DFT results

Crystal & Space group & Functional & Remark & Result & experimental value \\
\hline
ordered GeSe₀.₅S₀.₅ & P2₁/m, No. 11 & HSE06 & - & calculated lowest direct bandgap 1.64 eV & GeSe0.5S0.5 (alloy, Pnma): smallest direct gap 1.38 eV (polarised absorption and photoreflectance) \\
TlInBr₄Cl₂ & C2, No. 5 & HSE06 & - & calculated lowest direct bandgap 2.82 eV & - \\
cadmium diphosphate & P4₁2₁2, No. 92 & r²SCAN & - & calculated lowest direct bandgap 3.76 eV & - \\
double perovskite Cs₂NaErCl₆ & - & HSE06 & 4f levels left out & calculated lowest direct bandgap 6.71 eV & - \\
K3Bi7Se12 & P-3 & HSE06 & - & calculated lowest direct bandgap 1.60 eV & - \\
SrBe₂N₂ & I4/mcm, No. 140 & HSE06 & - & calculated lowest direct bandgap 3.18 eV & - \\
Zn₂ScO₂N & R3̄m, No. 166 & HSE06+D3 & - & calculated lowest direct bandgap 1.97 eV; crystallographic density Dx 5.34 g/cm^3 & - \\
RbAcMo₂O₈ & I4̄, No. 82 & HSE06 & - & calculated lowest direct bandgap 5.17 eV & - \\
Be4SbTe2I & I-42m & HSE06 & - & calculated lowest direct bandgap 2.53 eV & - \\
Zn₃SbI₃ & Amm2, No. 38 & HSE06 & - & calculated lowest direct bandgap 1.86 eV & - \\
SrGaO(BO₃) & Pccn, No. 56 & HSE06 & - & calculated lowest direct bandgap 5.74 eV & - \\
half-Heusler HfIrSb & - & HSE06 & - & calculated lowest direct bandgap 1.76 eV & - \\
Y3CNF2 & R3m & r²SCAN & - & calculated lowest direct bandgap 0.93 eV & - \\
K₂Tl₁₀U₃O₁₅ & Cm, No. 8 & HSE06 & - & calculated lowest direct bandgap 2.81 eV & - \\
K₂HfI₆ & P3̄, No. 147 & HSE06 & - & calculated lowest direct bandgap 3.26 eV & - \\
Sn₂OSe & Pnma, No. 62 & HSE06 & - & calculated lowest direct bandgap 1.69 eV & - \\